hexagonal TiSi3O8 (P-6m2), ordering with P-6m2 symmetry, 50% of pairs unlike by DFT-PBEsol => cell volume per atom 18.7 Å^3/atom
Li2SnO3 (C2/c) by DFT-r2SCAN => calculated direct gap E_g,dir 3.222 eV
tetragonal Tl2SbBi (P4/mmm) by LAK (remark: doubtful) => average electron speed at the Fermi level 7.442 10⁵ m/s
hexagonal BP (P-6m2), starting prototype: WC by AM05 (remark: doubtful: it includes the strain energy of another functional's geometry) => formation energy from the elements 0.77 eV/atom [observed: BP (cubic, F-43m): formation enthalpy -29 kcal/mol (295 K, from violet phosphorus)]
MgGeO3 (C2/m) by MACE-MPA-0 (machine-learned potential) => cell volume per atom 11.3 Å^3/atom [observed: MgGeO3 (C2/c): volume 10.88 Å³/atom (293 K, diffraction)]
monoclinic GaIn4ScN6 (C2/m), (001)-plane biaxial strain: -2.4% by DFT-PBEsol => longest In–neighbour distance in the first coordination sphere 2.389 Å, strain perpendicular to the (001) plane 2.404 %
Sc2MnAlO6 (P4/mmm), at 8 GPa by DFT-PBE => unit-cell parameter a 3.632 Å, cell length c 7.285 Å, calculated density 4.629 g cm⁻³, average nearest-neighbor distance 1.957 Å, mean distance between the scandium site and the 12 closest atoms 2.571 Å
Ti4Cr3N7 (C2/m) by DFT-PBEsol => cell volume per atom 8.9 Å^3/atom
NaCl-type BiY by DFT-PBEsol => calculated density 8.157 g cm⁻³, average nearest-neighbor distance 3.118 Å, unit-cell parameter a 6.237 Å, mean distance between the bismuth site and the 6 closest atoms 3.118 Å [observed: a = 6.256 Å (NaCl type)]
1T-VSe2 (P-3m1), on the lattice of PtSe2 by PBE+D3(BJ) (remark: doubtful) => Drude ħω_p (c-axis component) 2.575 eV
monoclinic CoZrHfP (P21/m), under uniaxial strain of -0.75% in the [100] direction by PET-OMat-S (machine-learned potential) => strain energy E_s 0.545 meV atom⁻¹, uniaxial stress (+ tensile, − compressive) -1.396 GPa
GeS, ultrathin sheet by HSEsol => calculated bandgap 2.31 eV
monoclinic V3TiO8 (Cm) by DFT-PBEsol => calculated bandgap 0.00 eV
trigonal ordered SnS1.5Se0.5 (P3m1), under biaxial strain of +3% in the (11-20) plane, other dimensions fixed by PBE0@PBE => calculated bandgap 1.95 eV
MgCdZn2O4 (Amm2), +0.75% uniaxial strain along [010] by DFT-PBE => harmonic mean of the directional hole effective masses 0.518 m_e, strain energy E_s 0.201 meV atom⁻¹, uniaxial stress (+ tensile, − compressive) 0.722 GPa
Cu3PAs (P-6m2) by PET-MAD-S 1.6 (machine-learned potential) => cell volume per atom 17.1 Å^3/atom
trigonal ordered Hg0.5Zn0.5Se (P3m1) by optB88-vdW => bulk modulus B_0 58 GPa
rock-salt AgCl (Fm-3m), +1.5% [110] uniaxial strain, lateral dimensions fixed by PBEsol+D3 => CBM effective mass 0.25 m_e [observed: unstrained AgCl (Fm-3m): electron mass 0.431 m_e (polaron mass, cyclotron resonance)]
trigonal ordered Sn0.5Ge0.5 (P3m1) by DFT-r2SCAN => cell volume per atom 28.9 Å^3/atom
WMoN2 (P3m1), -1.5% biaxial strain in the (10-10) plane, other dimensions held by PET-OMAD-S (machine-learned potential) => strain energy E_s 12.24 meV atom⁻¹, avg. in-plane stress (+ = tension) -13.64 GPa
tetragonal ordered Hf0.5Zr0.5N (P4mm), (001)-plane biaxial strain: +2% by PET-MAD-S 1.6 (machine-learned potential) => cell volume per atom 12.3 Å^3/atom
monoclinic Ge2Si (C2/m), pressure: 4 GPa by DFT-PBE => longest Si–neighbour distance in the first coordination sphere 2.397 Å, volumetric change -4.952 %
orthorhombic GeSiCSn (Pmm2) by DFT-PBE => mean density of states in a window of roughly ±0.2 eV centred on E_F 0.287 states/eV per atom, average electron speed at the Fermi level 8.115 10⁵ m/s
tetragonal Al2Ru4NbTi (P4/mmm), under biaxial strain of +2% in the (001) plane, other dimensions fixed by DFT-r2SCAN => average nearest-neighbor distance 2.676 Å, distance from aluminum to the closest atom in its first coordination shell 2.673 Å, longest Al–neighbour distance in the first coordination sphere 2.685 Å
triclinic ordered Ge0.5Sn0.25Si0.25O2 (P1), under biaxial strain of -2.25% in the (001) plane, other dimensions fixed by DFT-r2SCAN => calculated bandgap 3.94 eV
monoclinic ordered K0.5Na0.5H2N (Pm), pressure: 3 GPa by DFT-PBE => harmonic mean of the directional hole effective masses 1.143 m_e
1T-SnS2, (0001)-plane biaxial strain: +0.5% by PBE+D3(BJ) (remark: doubtful) => calculated bandgap 1.09 eV [observed: unstrained SnS2 (berndtite, P-3m1): band gap 2.1 eV]
cubic BiNiCu2 (Fm-3m) by DFT-PBEsol => mean density of states in a window of roughly ±0.2 eV centred on E_F 0.371 states/eV per atom, average electron speed at the Fermi level 6.008 10⁵ m/s
trigonal YGe2InTe5 (P3m1) by DFT (LDA) => cell volume per atom 28.6 Å^3/atom
trigonal PbCs2SiO4 (P-3m1) by DFT-PBEsol => unit-cell parameter a 3.401 Å, cell length c 13.49 Å, calculated density 6.946 g cm⁻³, average nearest-neighbor distance 2.401 Å
monoclinic ZrVCo4Si4 (C2/m) by optB86b-vdW => total magnetic moment per atom 0.04 μB/atom
BiAgCl4, ultrathin sheet by DFT (LDA) => electron affinity (EA) 4.81 eV